Calculated properties

At the DFT (PBEsol) level, a (001) film of Nb (about 14 Å thick, with Mo for the outermost Nb) shows a WF of 4.46 eV.
According to PET-OMat-S (machine-learned potential), tetragonal FeIr$_{2}$Ti$_{3}$ [No. 123] has a bulk modulus B$_{0}$ of 199 GPa.
According to r2SCAN meta-GGA, tetragonal CrCs$_{4}$Te$_{4}$ [No. 121] has a volume per atom of 49.4 A^3/atom.
At the PET-OMat-S (machine-learned potential) level, a Ga-for-Ge substitution in monoclinic Cu$_{2}$GeSSe$_{2}$ [No. 8] (1-in-5 replacement) shows an energy of substitution of -0.91 eV.
Measurements on Li0.5Ag0.5GaSe2 (alloy, I-42d) find a band gap of 2.2 eV. According to HSE06 hybrid DFT, tetragonal AgGa$_{2}$LiSe$_{4}$ [No. 82] has a calculated maximum gap around the Fermi energy of 2.331 eV and a calculated occupied-unoccupied gap of 2.331 eV.
At the r2SCAN+SOC level, the (10-10) surface of ScPt3Al2 [P63/mmc] (11.1 Å film) shows a calculated energy gap of 0.00 eV.
At the PET-OMAD-S (machine-learned potential) level, monoclinic Au$_{5}$Hf [No. 12] shows a volume per atom of 17.5 A^3/atom.
According to AM05, monoclinic Se$_{3}$Sn$_{6}$Te$_{2}$ [No. 5] (remark: doubtful: it includes the strain energy of another functional's geometry) has a ΔH$_{mix}$ relative to Sn$_{6}$Se$_{5}$ (C2/m) and Sn$_{6}$Te$_{5}$ (C2/m) of 2.576 meV/atom.
According to DFT-LDA, an Ag-for-Ni substitution in cubic NiTi$_{2}$ [No. 227] (1-in-8 replacement) has a DOS near E$_{F}$ (about ±0.4 eV) of 1.479 states/eV per atom.
At the r2SCAN meta-GGA level, orthorhombic Al$_{6}$Co$_{2}$RhRu$_{3}$ [No. 65] shows a bulk modulus B$_{0}$ of 209 GPa.
At the r2SCAN meta-GGA level, a Te-for-S substitution (next to 3 Cd and 1 Zn) in monoclinic Cd$_{7}$S$_{2}$Se$_{6}$Zn [No. 6] (1-in-4 replacement) shows a unit-cell edge length a of 7.424 Å, a cell parameter along the b axis of 4.272 Å, a lattice parameter c of 14.20 Å, a doped-site bond distance d$_{avg}$, averaged over the 4 nearest neighbours of 2.730 Å and a relative change in volume per atom of 2.249 %.
At the DFT (PBEsol) level, the (110) Heusler AlNi$_{2}$V surface (t$_{film}$ = 4.1 Å) shows a DOS near E$_{F}$ (about ±0.2 eV) of 0.816 states/eV per atom.
According to HSE06 hybrid DFT, the (100) tetragonal GeYZr surface [No. 129] (t$_{film}$ = 12.4 Å) has a DOS near E$_{F}$ (about ±0.2 eV) of 0.674 states/eV per atom.
At the PET-OMat-S (machine-learned potential) level, the (110) orthorhombic CNTa$_{2}$ surface [No. 36] (t$_{film}$ = 12.4 Å) shows an E$_{surf}$ of 2.62 J/m^2.
At the DFT (PBEsol) level, the (100) monoclinic Ge$_{2}$Nb$_{2}$Ni surface [No. 12] (t$_{film}$ = 8.6 Å) shows an E$_{surf}$ of 2.08 J/m^2.
At the HSE06 hybrid DFT level, the (010) orthorhombic AgAu$_{2}$GeSr surface [No. 44] (t$_{film}$ = 9.0 Å) (remark: doubtful: it includes the strain energy of another functional's geometry) shows an E$_{surf}$ of 0.70 J/m^2.